Simulation summary

| crystal | symmetry | system | theory | remark | result | experimental value |
|---|---|---|---|---|---|---|
| Ag2CuSn | Pmm2 | - | DFT-PBEsol | - | lattice constant a 4.616 angstrom; lattice constant b 5.856 angstrom; length of lattice vector c 4.977 angstrom; ρ_calc 9.826 g/cm^3; average nearest-neighbour interatomic distance 2.819 angstrom; shortest center-to-vertex distance in the Cu coordination polyhedron 2.821 angstrom | - |
| CoNiSn8 | C222 | - | MACE-MPA-0 (machine-learned potential) | - | lowest optical phonon frequency at Γ (imaginary shown as negative) 41.52 cm^-1 | - |
| GeSi3 | P3m1 | - | DFT-PBE | without LO-TO splitting | highest optical phonon frequency at Γ 481 cm^-1 | Si0.75Ge0.25 (diamond-type random alloy, Fd-3m): highest zone-centre phonon 502 cm⁻¹ (film, 300 K, Raman scattering) |
| LiPdVF6 | P-31c | - | PBE+U | - | maximum local spin moment 1.800 μB | - |
| In2PAs | R3m | +2.4% biaxial strain in the (0001) plane | PBE+D3(BJ) | - | ΔE vs. the undeformed cell 11.27 meV atom⁻¹; average in-plane normal stress (+ tensile, − compressive) 2.682 GPa | - |
| Ce2GaSb4As | I4mm | -3.6% equibiaxial strain in (001) | DFT-r2SCAN | - | volume 24 Å³/atom | - |
| ZnSiN2 (zinc silicon nitride) | R3m | - | MACE-MPA-0 (machine-learned potential) | - | lowest optical phonon frequency at Γ (imaginary shown as negative) 153.7 cm^-1 | - |
| WGeSi | I4mm | - | DFT-PBEsol | - | lattice constant a 3.256 angstrom; length of lattice vector c 8.016 angstrom; ρ_calc 11.12 g/cm^3; average nearest-neighbour interatomic distance 2.631 angstrom; shortest center-to-vertex distance in the W coordination polyhedron 2.633 angstrom; distance from W to its farthest first-shell neighbor 2.731 angstrom | - |
| tetragonal Ruddlesden-Popper Sr3Hf2O7 | I4/mmm | +1.2% uniaxial strain along [110] | CHGNet 0.3.0 (machine-learned potential) | - | ΔE vs. the undeformed cell 0.795 meV atom⁻¹; longitudinal stress in uniaxial tension (+) or compression (−) 1.468 GPa | - |
| Bi2RuFeO6 | R3 | - | MACE-MPA-0 (machine-learned potential) | doubtful: the cell's symmetry or starting geometry may have kept it from a lower structure | lowest optical phonon frequency at Γ (imaginary shown as negative) 75.12 cm^-1 | - |
| Ca6N2SbAs | Fm-3m | - | PET-OMat-S (machine-learned potential) | - | volume 22 Å³/atom | - |
| CoCu5 | P4/mmm | - | MACE-MPA-0 (machine-learned potential) | - | volume 12 Å³/atom | - |
| Cu2BaO2 | I41/amd | - | DFT-PBEsol | - | formation energy from the elements -1.4 eV per atom | - |
| SiGe | Pmma | +1% biaxial strain in the (001) plane, other dimensions held | GFN1-xTB (tight binding) | - | lowest optical phonon frequency at Γ (imaginary shown as negative) 87.03 cm^-1 | - |
| Pb2HfTiO6 | Amm2 | - | DFT-PBEsol | - | volume 13 Å³/atom | - |
| BaSrTiZrO6 | F-43m | - | MACE-MPA-0 (machine-learned potential) | - | bulk modulus 158 GPa | - |
| Sr3ZrTi2O9 | P4/mmm | - | rigid-ion Morse (force field) | - | volume 13 Å³/atom | - |
| Hf3ScN4 | Pm-3m | - | LAK | doubtful: it includes the strain energy of another functional's geometry | formation energy from the elements -1.9 eV per atom | - |
| InGa4AlAs6 | P3m1 | uniaxially strained by -1% along [0001] | DFT-PBEsol | - | ΔE vs. the undeformed cell 1.031 meV atom⁻¹; longitudinal stress in uniaxial tension (+) or compression (−) -1.359 GPa | - |
| Sr2HfSnO6 | P4/mmm | - | DFT-PBEsol | - | volume 14 Å³/atom | - |
| La4YLuO9 | Cm | +0.5% biaxial strain in the (100) plane | DFT-PBEsol | - | distance from Y to its farthest first-shell neighbor 2.243 angstrom; ε_zz (z normal to the (100) plane) -0.566 % | - |
| InGaSe2 | - | two-dimensional (2D) nanosheet | DFT (LDA) | - | electron band mass 0.15 m_0 | - |
| Cs2NaCoF6 | R-3m | biaxially strained by +1% in the (0001) plane, cell otherwise fixed | DFT-PBEsol | - | maximum local spin moment 2.988 μB; ΔE vs. the undeformed cell 0.886 meV atom⁻¹; average in-plane normal stress (+ tensile, − compressive) 0.787 GPa | - |
| Ca2TaO4 | Cmce | - | MACE-MPA-0 (machine-learned potential) | - | formation energy from the elements -3.0 eV per atom | - |